- TiMoN2 [R3m]: PET-OMAD-S (machine-learned potential) lowest optical phonon at the zone centre (negative if imaginary) 108.7 cm⁻¹
- Sc2Mo4Al3C3 [Cmcm], -1.6% biaxial strain in the (001) plane: SevenNet-0 (machine-learned potential) energy relative to the unstrained cell 4.662 meV/atom, mean in-plane stress, positive in tension -3.267 GPa
- Au2Zr2MnF14 [C2/m]: PBE+U volume 15.9 Å³/atom
- AlCuAgPt [Pmmm], ε_[010] = -0.5%, uniaxial: GGA-PBEsol volume 14.2 Å³/atom
- ordered CdS0.5Se0.375Te0.125 [P3m1]: B3LYP calculated band gap 1.05 eV
- VTiC2 [R-3m]: GGA-PBEsol (remark: doubtful: it includes the strain energy of another functional's geometry) energy of formation -0.72 eV/atom
- Y2AsPSe8 [I-4m2]: SevenNet-l3i5 (machine-learned potential) (remark: without LO-TO splitting) top optical phonon 358 cm-1
- CuNi2Co [P2/m], ε_[010] = -1.6%, uniaxial: GGA-PBEsol net moment 0.67 μB/atom
- PbTl2O3 [Cmcm]: GGA-PBEsol volume 19.2 Å³/atom
- Ge2TiSnO6 [R3m]: HSE06 calculated smallest direct gap 2.926 eV
- CdI2-type nickel ditelluride, ε_[0001] = -1%, uniaxial: PBE+D3(BJ) volume 21.6 Å³/atom; vs expt.: unstrained NiTe2 (P-3m1): volume = 22.94 Å³/atom (diffraction)
- PbZnTi4C2 [P-6m2], -3% [11-20] uniaxial strain, lateral dimensions fixed: GGA-PBE calculated band gap 0.00 eV
- Cd2K3Cl7 [I4/mmm]: GGA-PBE lattice constant a 5.281 Å, lattice constant c 25.96 Å, density 2.708 g/cm³, mean distance to the nearest neighbour 2.779 Å, shortest distance from Cd to its first shell of neighbours 2.562 Å, longest distance from Cd to its first shell of neighbours 2.662 Å
- ordered AlP0.25As0.75 [R3m]: PET-OMat-S+D3(BJ) (machine-learned potential) lowest optical phonon at the zone centre (negative if imaginary) 57.35 cm⁻¹
- InGa2P3 [P3m1], -3.6% biaxial strain in the (11-20) plane: HSE06@PBE calculated band gap 1.45 eV
- BN (boron nitride), nanosheet, biaxial strain ε_∥ = -1%: HSE06@PBE ionization energy 6.58 eV